Simulation summary

Formula & Space group & Case & Theory & Remark & Result & lab value \\
\hline
SnHfSrBaO$_6$ & F-43m, cubic & - & DFT (r2SCAN) & - & depth of the self-trapped electron's level 1.83 eV; electron self-trapping energy 0.41 eV; self-trapping energy of an electron on a metal or metalloid 0.41 eV & - \\
YO & Fm-3m, cubic & - & DFT (r2SCAN) & - & shear modulus 90 GPa; Young's modulus 225 GPa & - \\
MoCa$_2$O$_4$(001) slab & Pbca, orthorhombic & - & DFT (r2SCAN) & - & semilocal electron affinity 1.55 eV; semilocal ionisation energy 2.04 eV & - \\
GaHg$_2$CuS$_4$ & I-4, tetragonal & - & DFT (r2SCAN) & - & volume 22 Å³/atom & - \\
Al$_2$CuLiTe$_4$ & I-4, tetragonal & - & DFT (r2SCAN) & - & density 4.63 g/cm³; energy above competing phases 10 meV/atom; cohesive energy 3.35 eV/atom & - \\
Bi3SbS6 & P21/m & (100) surface & r²SCAN+D4 & - & surface energy 0.2 J/m2 & - \\
SnCdCu$_2$SeS$_3$(010) slab & Cm, monoclinic & - & r²SCAN+rVV10 & on (010), with the saddle 0.69 eV below the gas & barrier to splitting gaseous H2S in the try's functional 0.00 eV & - \\
NiMgGe & Pnma, orthorhombic & - & OFR2 & - & volume 15 Å³/atom & volume = 15.25 Å³/atom (293 K, diffraction) \\
cinnabar (HgS) & - & $\mathrm{As_{S}}$ & the study of a defect (r²SCAN+rVV10, against HSE06's band edges) & - & defect's formation energy in mid-gap, under the growth that favours it 0.77 eV & - \\
Ti$_4$O$_5$ & I4/m, tetragonal & - & r²SCAN+rVV10 & - & magnetic moment 0.0 μB/atom & - \\
Heusler GaMnCo$_2$(110) slab & - & sites: 1 & RPA, on RPBE's structures & - & adsorption energy of F in the RPA -1.08 eV & - \\
Mn$_2$CuF$_9$ & P-3m1, trigonal & - & DFT (r2SCAN) & - & shear modulus 43 GPa; Young's modulus 114 GPa & - \\
GaMg$_7$ & P-6m2, hexagonal & - & DFT (r2SCAN) & - & elongation of the equilibrium shape 1; flatness of the equilibrium shape 1.14; share of the equilibrium shape on its main form of face 44 %; mean surface energy of the equilibrium shape 0.65 J/m²; formation energy of a 5 nm particle 0.088 eV per atom; sphericity of the equilibrium shape 0.92 & - \\
TiNbAl6 & P4/mmm & (112) surface & RPBE & - & adsorption energy of N by RPBE -1.29 eV & - \\
Fe$_{14}$MnSi & Cmmm, orthorhombic & $\mathrm{O_{i}}$ & DFT (r2SCAN) & - & binding energy of one added O atom 1.45 eV; volume that one added O atom takes up 10.8 Å³; change of the cell's net moment with one O atom added 1.68 μB & - \\
In$_2$AgI$_3$(001) slab & Pnma, orthorhombic & - & r²SCAN+rVV10 & - & surface energy 0.2 J/m2 & - \\
1T-CrTe$_2$ & - & - & r²SCAN+rVV10 & - & exfoliation energy without the dispersion term 11.4 meV/Å² & - \\
Zr3N4 & Pnma & interstitial N & the study of a defect (r²SCAN, against HSE06's band edges) & - & defect's formation energy in mid-gap, under the growth that favours it 3.55 eV; interstitial's formation energy in mid-gap, from its element 2.76 eV & - \\
Ca$_2$SrO$_3$ & P-3m1, trigonal & - & r²SCAN+rVV10 & - & magnetic moment 0.0 μB/atom & - \\
Cu$_4$Si(121) slab & I4/m, tetragonal & - & RPBE & - & adsorption energy of H by RPBE -0.18 eV & - \\
Cu$_{10}$MgY & R3m, rhombohedral & - & DFT (r2SCAN) & - & bulk modulus 121 GPa & - \\
HfScN$_2$ & R-3m, rhombohedral & $\mathrm{Va_{N}}^{0}$ & r²SCAN with the RPA's correction & - & energy of a vacancy of the most electronegative element with the RPA's correction 4.33 eV & - \\
Sn$_2$Ni$_2$NbSc(114) slab & I-42d, tetragonal & non-spin-polarized & DFT (r2SCAN) & may be polar & surface energy 2.1 J/m2 & - \\
Ba$_5$P$_4$ & Pnma, orthorhombic & - & DFT (r2SCAN) & - & electronic permittivity 8.34 & - \\
Sc$_5$Si$_4$(121) slab & Pnma, orthorhombic & - & DFT (r2SCAN) & - & work function 2.7 eV & - \\
Ti3AlN & Cmcm & (001) surface & DFT (LDA) & - & surface energy 2.3 J/m2 & - \\
ZnXe7I8F56(010) & C2/m & - & r²SCAN+rVV10 & - & surface energy 0.1 J/m2 & - \\
anti-ThCr2Si2-type Ce$_{2}$BiO$_{2}$ & No. 139 & - & r²SCAN+rVV10 & - & formation energy -2.9 eV/atom & - \\
VZn$_2$BiO$_6$ & Pnma, orthorhombic & - & DFT (r2SCAN) & - & density 6.14 g/cm³; energy above competing phases 14 meV/atom; cohesive energy 4.58 eV/atom & - \\
FeLa$_{16}$O$_{16}$Se$_3$S$_8$ & Cm, monoclinic & - & DFT (r2SCAN) & the magnetic order is undecided & magnetic moment 0.1 μB/atom & - \\
W$_2$HfO$_8$ & C2/m, monoclinic & - & optB86b-vdW & - & magnetic moment 0.0 μB/atom & - \\
CdAg(221) slab & Pm-3m, cubic & - & DFT (r2SCAN) & - & surface energy 0.9 J/m2 & - \\